Calculated properties

monoclinic PbSe4Sn2Zn in Cm was studied in LDA (remark: doubtful: the gap is so narrow that the bands may be inverted), where its electron effective mass equals 0.20 mₑ. Within GGA-PBEsol, monoclinic Ca4CdCuO6 in C2/m is found to have an atomic volume of 13 Å3/atom. Experimentally, Mg3N2 (Ia-3) has a band gap of 2.8 eV. Within r²SCAN50, Mg3N2 in P63/mmc is found to have a calculated lowest direct bandgap of 5.303 eV. Experimentally, unstrained ZrN (Fm-3m) has a volume of 11.99 Å³/atom (diffraction). rock-salt zirconium mononitride in Fm-3m (uniaxially strained by +2.4% along [001]) was studied in GGA-PBEsol, where its atomic volume equals 12 Å3/atom. trigonal Mo2Nb4Ru3 in P-3m1 was studied in r²SCAN, where its calculated bandgap equals 0.0 eV. Within HSE06+D3(BJ), Zr3TiP2Te4 in Pm is found to have a calculated bandgap of 0.0 eV. KTaF6 in Fm-3m (on the lattice of RbTaF6) was studied in PBEsol+D3(BJ)-ATM, where its calculated bandgap equals 6.6 eV. monoclinic Co4LuY3 in Cm (pressure: 7.5 GPa) was studied in r²SCAN+SOC, where its atomic volume equals 18 Å3/atom. tetragonal AgCuSe4Tl2 in I-42m was studied in r²SCAN, where its near-Fermi-level density of states (DOS, window half-width ≈ 0.4 eV) equals 0.205 states/eV per atom and its highest zone-center phonon frequency of the computed cell equals 187.5 cm-1. Within GGA-PBEsol, ScRhPtAu in Pmmm is found to have a bulk resistivity at room temperature of 22 micro-ohm cm. Within r²SCAN, tetragonal AsCu3Se4 in I-42m (shear strain of +3% between the [110] and [001] directions) is found to have a min. optical phonon freq. at Γ (imag. as negative) of 62.07 cm-1. Within PET-OMAD-S (machine-learned potential), TiPdRhGa in I-4m2 is found to have a B_0 of 180 GPa. CuZnHgBO4 in I-4 was studied in AM05+U, where its calculated bandgap equals 0.0 eV. Within HSE, tetragonal Cd3Se4Zn in I-42m is found to have an atomic volume of 27 Å3/atom. monoclinic Cd3S3TeZn in Pm ((010) in-plane biaxial strain of -1%) was studied in MN15-L, where its calculated bandgap equals 1.4 eV. Within GGA-PBEsol, monoclinic Ba2Br2HgO2 in C2/m (remark: doubtful) is found to have a harmonic average of the effective mass of holes over crystal directions of 2.728 mₑ.